First-principles data

Calculations on a phosphorus substitutional on tellurium (P_Te) in TlMgKSiTe₄ [I222, no. 23] (1 in 16) with B1WC yield a calculated widest gap in the density of states around EF of 1.230 eV, a calculated occupied-unoccupied gap of 1.025 eV, a total spin moment ms of the cell of 1 μ_B and a maximum spin magnetic moment on a single atom of 0.309 μ_B.
Calculations on TiHfSc₄O₁₀ [Cm, no. 8] with DD-RSH-CAM yield a calculated widest gap in the density of states around EF of 6.766 eV and a calculated occupied-unoccupied gap of 6.766 eV.
Experimentally, SnS2 (2H) has a band gap of 2.18 eV. Calculations on SnS₂ [I4̄2d, no. 122] with PBEsol+D3 yield a calculated widest gap in the density of states around EF of 2.016 eV and a calculated occupied-unoccupied gap of 2.016 eV.
Calculations on Ti₂ZrO₆ [C2, no. 5] with r²SCAN yield a calculated widest gap in the density of states around EF of 4.465 eV and a calculated occupied-unoccupied gap of 4.465 eV.
Calculations on a cadmium substitutional on mercury (Cd_Hg) in HgMgSe₂ [P2₁/m, no. 11] (1 in 8) with DD-r²SCANH yield a calculated widest gap in the density of states around EF of 1.545 eV and a calculated occupied-unoccupied gap of 1.545 eV.
Calculations on As substituting for C (site 2 of 2) in Y2C3N6 [C2/m] (1 in 9) with B3PW91 yield a calculated widest gap in the density of states around EF of 1.904 eV, a calculated occupied-unoccupied gap of 1.904 eV, a total spin moment ms of the cell of 1 μ_B and a maximum spin magnetic moment on a single atom of 0.255 μ_B.
Calculations on a neutral Sc vacancy (6-fold site) in Sc5NCl8 [C2/m] (28-atom cell) with HSE (remark: doubtful: a hybrid seldom loses a moment, so this one has probably kept a false state from its start) yield a calculated widest gap in the density of states around EF of 2.551 eV, a calculated occupied-unoccupied gap of 0.000 eV, a total spin moment ms of the cell of 0.000 μ_B and a maximum spin magnetic moment on a single atom of 0.000 μ_B.
With RS-DDH, we obtain for Mo₃Mg₂O₈ [P6₃mc, no. 186] (remark: doubtful: a label or description may not fit the structure that was computed) a calculated widest gap in the density of states around EF of 1.915 eV and a calculated occupied-unoccupied gap of 1.915 eV.
When ZnCu2GeSe4 (I-4) is measured, the band gap is 1.38 eV (powder, diffuse reflectance). With r²SCANh, we obtain for stannite ZnCu₂GeSe₄ (remark: doubtful) a calculated widest gap in the density of states around EF of 0.777 eV.
With HSE, we obtain for Sn substituting for Ge in GeSi4C5 [C2] (1 in 4) a calculated widest gap in the density of states around EF of 1.486 eV and a calculated occupied-unoccupied gap of 1.486 eV.
With DD-RSH-CAM, we obtain for In2Al3P2As3 [Cm] a calculated widest gap in the density of states around EF of 2.099 eV and a calculated occupied-unoccupied gap of 2.099 eV.
With DD-r²SCANH, we obtain for a neutral missing oxygen atom (v_O) (site 2 of 6) in LuLa₃O₆ [Pm, no. 6] (30-atom cell) a calculated widest gap in the density of states around EF of 3.743 eV and a calculated occupied-unoccupied gap of 1.733 eV.
Calculations on AlGa₇P₆As₂ [Cmm2, no. 35] with HSE yield a calculated widest gap in the density of states around EF of 2.086 eV and a calculated occupied-unoccupied gap of 2.086 eV.
Calculations on Ge substituting for B (site 2 of 2) in Ba5B4O10F2 [C2/c] (1 in 8) with HSE yield a calculated widest gap in the density of states around EF of 2.452 eV, a calculated occupied-unoccupied gap of 2.162 eV, a total spin moment ms of the cell of 1 μ_B and a maximum spin magnetic moment on a single atom of 0.142 μ_B.
Calculations on a manganese substitutional on tin (Mn_Sn) in SnSb₂Te₄ [R3̄m, no. 166] (1 in 4) with HISS yield a calculated widest gap in the density of states around EF of 0.785 eV, a calculated occupied-unoccupied gap of 0.785 eV, a total spin moment ms of the cell of 5 μ_B and a maximum spin magnetic moment on a single atom of 4.703 μ_B.
Experiment gives undoped Cu2SiS3 (Cc) a band gap of 2.56 eV (powder). Calculations on I substituting for S (site 3 of 3) in Cu2SiS3 [Fdd2] (1 in 12) with r²SCAN+D3(BJ)-ATM yield a calculated widest gap in the density of states around EF of 0.355 eV and a calculated occupied-unoccupied gap of 0.355 eV.